Sb2Se2Te, freestanding sheet, biaxially strained in plane by -1.5%; HSE06@PBE; E_vac − E_VBM: 5.62 eV
Mn2PtNi (space group Pmmm), +1.5% biaxial strain in the (001) plane, other dimensions held; r2SCAN (remark: doubtful); theoretical bandgap energy: 0.00 eV
lithium gold fluoride (LiAuF6) (space group R-3), (0001) in-plane biaxial strain of -1.6%; PBEsol; strain energy: 0.495 meV/atom; half-trace of the in-plane stress tensor (compression negative): -0.423 GPa
tin zinc sulfide (SnZnS2) (space group R3m), using the SnZnSe2 cell parameters; rev-vdW-DF2 (remark: doubtful); harmonic mean of the directional hole effective masses: 0.762 mₑ
NbTi3Si2Ge2 (space group Pmmm), ε_[001] = -1%, uniaxial; PET-OMAD-S (machine-learned potential); atomic volume: 15.2 Å^3/atom
Al4PAs3 (space group P-4m2); PET-MAD-S 1.6 (machine-learned potential); c44: 54.42 GPa; Poisson's ratio (Hill): 0.253; empirical-model Hv: 6.277 GPa; longitudinal wave velocity of the polycrystalline aggregate: 6.097 km s⁻¹; transverse sound velocity v_t of the polycrystalline aggregate: 3.505 km s⁻¹; Debye temperature Θ_D from the average sound velocity: 411.7 K
lead hafnium titanium oxide (Pb2HfTiO6) (space group Amm2); PBEsol; harmonic mean of the directional hole effective masses: 0.504 mₑ
trigonal Te (space group P3_121); LDA; atomic volume: 32.1 Å^3/atom; vs experiment: volume = 33.77 Å³/atom (diffraction)
tantalum ruthenium boride (Ta3Ru5B2) (space group P4/mbm), ε_[110] = -1.2%, uniaxial; PET-MAD-S 1.6 (machine-learned potential); strain energy: 2.317 meV/atom; axial stress under uniaxial loading (tensile positive): -4.606 GPa
Na2MoO4 (space group Cmcm); PET-OMat-S (machine-learned potential) (remark: without LO-TO splitting); ω_max(Γ): 836 1/cm; vs experiment: Na2MoO4 (cubic spinel, Fd-3m): highest zone-centre phonon = 888 cm⁻¹ (powder, 300 K, Raman spectroscopy)
Ga5Al3P4As4 (space group R3m), +2% biaxial strain in the (10-10) plane, other dimensions held; PBEsol; m_e*: 0.08 mₑ
Re2S3Te (space group P3m1), using the W2S3Te cell parameters; PBE+D3(BJ); N(E) within ~0.2 eV of E_F: 0.689 states/eV per atom; spin polarization P close to the Fermi level: 18.42 %; maximum spin magnetic moment on a single atom: 0.480 μB
SbVO4 (space group I41md); PBE+U; atomic volume: 11.5 Å^3/atom
Na6SiWO8 (space group P2); HSE06; theoretical bandgap energy: 4.55 eV
Ca3CTe (space group Pm-3m), ε_[001] = -0.75%, uniaxial; PBEsol; min. optical phonon freq. at Γ (imag. as negative): 78.07 1/cm
rubidium calcium scandium nitride (RbCaScN2) (space group P-4m2); PBE; m_e*: 0.41 mₑ